Simulation summary

According to PBE, CSi2O6 (space group C222) (at 12 gigapascals) has an atomic volume of 11 Å³/atom.
Measurements on unstrained Ga2O3 (C2/m) find a volume of 10.44 Å³/atom (273 K, diffraction). At the GFN1-xTB (tight binding) level, corundum-type gallium(III) oxide (+1% strain applied along the [0001] axis) shows an atomic volume of 10 Å³/atom.
According to PBEsol, Ce3In (space group Pm-3m) has an a of 4.695 Å, a ρ of 8.586 g/cm³ and an average distance from each atom to its closest neighbor of 3.320 Å.
According to PBE, IrPtAl2 (space group P4/mmm) ((001) in-plane biaxial strain of +2%) has a mean density of states in a window of roughly ±0.2 eV centred on E_F of 0.275 states/eV per atom, an average v_F of 7.472 10⁵ m/s, a total energy per atom referenced to zero strain of 6.716 meV atom⁻¹ and an average in-plane stress (tensile positive) of 3.464 GPa.
According to LDA, spinel iron indium sulfide (opposite spins on successive (001) layers) has a mean density of states in a window of roughly ±0.4 eV centred on E_F of 0.405 states/eV per atom and a max. atomic spin moment m_s of 3.307 μB.
At the AM05 level, InGaNAs (space group P3m1) (+1.2% strain applied along the [1-100] axis) shows an atomic volume of 19 Å³/atom.
According to PBE, ZrTi2O6 (space group C2) has a computed energy band gap of 3.6 eV.
In experiments on unstrained PbTiO3 (P4mm), the volume is 12.63 Å³/atom (diffraction). At the PBEsol level, tetragonal PTO (space group P4mm) ((100) in-plane biaxial strain of +1.5%) shows an atomic volume of 13 Å³/atom.
Experimentally, unstrained SiC (4H, P63mc) has an electron mass of 0.36 m_e (conductivity). According to PBEsol, 4H-SiC (space group P63mc) (-1.6% biaxial strain in the (11-20) plane) (remark: doubtful: the result may have an error that comes from the set-up or the analysis) has an average electron effective mass of 0.34 m_0.
According to HSE06+D3(BJ), Na2SrCdSb2 (space group Pmc21) has a computed energy band gap of 0.9 eV.
At the PBE level, Mg3FeB8 (space group Cmmm) shows a distance from boron to the furthest atom in its first coordination sphere of 1.798 Å.
According to PBEsol, MoTaS4 (space group P-6m2) (remark: doubtful: it includes the strain energy of another functional's geometry) has a ΔE_f of -1.1 eV atom⁻¹.
When unstrained RbNiCl3 (P63/mmc) is measured, the volume is 24.74 Å³/atom (diffraction). At the SevenNet-l3i5 (machine-learned potential) level, RbNiCl3 (space group P63/mmc) (-2.25% biaxial strain in the (0001) plane) shows an atomic volume of 25 Å³/atom.
According to PET-MAD-S 1.6 (machine-learned potential), a 2D slab of Hf4S3Te3Se2 (in-plane strain: +1%, biaxial) has a total energy per atom referenced to zero strain of 1.823 meV atom⁻¹ and a mean in-plane stress (σ_xx + σ_yy)/2 (negative in compression) of 0.684 N/m.
When unstrained NaBr (NaCl structure, Fm-3m) is measured, the band gap is 7.5 eV. At the GW (G0W0@PBE) level, NaCl-type sodium bromide ((111) in-plane biaxial strain of -1.5%) shows a computed lowest direct band-gap energy E_dir of 6.494 eV.
At the PBE level, SnSi3Ge4 (space group P-4m2) (-0.8% uniaxial strain along [001]) shows a total energy per atom referenced to zero strain of 0.426 meV atom⁻¹ and a σ_uniaxial (tensile > 0) of -0.714 GPa.
At the PBE level, ordered GaAs0.75Sb0.25 (space group Amm2) (with the lattice vectors of In4As3Sb) shows an average distance from each atom to its closest neighbor of 2.682 Å and a mean bond length between the Ga site and its 4 nearest neighbours of 2.722 Å.
According to PET-OMat-S (machine-learned potential), LaBiAl2O6 (space group P42/mcm) (-1% biaxial strain in the (001) plane) has a total energy per atom referenced to zero strain of 2.120 meV atom⁻¹ and an average in-plane stress (tensile positive) of -3.132 GPa.
At the MACE-MPA-0 (machine-learned potential) level, CdHgPCl (space group Pmm2) (+2.4% biaxial strain in (010), no Poisson relaxation) (remark: without LO-TO splitting) shows an ω_max(Γ) of 369 cm-1.
At the PBE level, AlGe2TaO6 (space group Fm-3m) shows an atomic volume of 12 Å³/atom.
At the PET-OMat-S (machine-learned potential) level, PtNiGe (space group Pm) ((010) in-plane biaxial strain of -0.8%) shows a total energy per atom referenced to zero strain of 0.506 meV atom⁻¹ and an average in-plane stress (tensile positive) of -0.785 GPa.
At the PBE level, MnPtNi2 (space group Pmmm) shows a magnetization M of 1.2 μ_B/atom.
Measurements on MgSiO3 (enstatite, Pbca) find a band gap of 8.8 eV (300 K, normal-incidence specular reflectance). At the GW (G0W0@PBE) level, akimotoite (MgSiO3) (space group R-3) shows a computed lowest direct band-gap energy E_dir of 9.264 eV.
According to MACE-MPA-0 (machine-learned potential), Sc2InGaO6 (space group R3) (remark: without LO-TO splitting) has an ω_max(Γ) of 612 cm-1.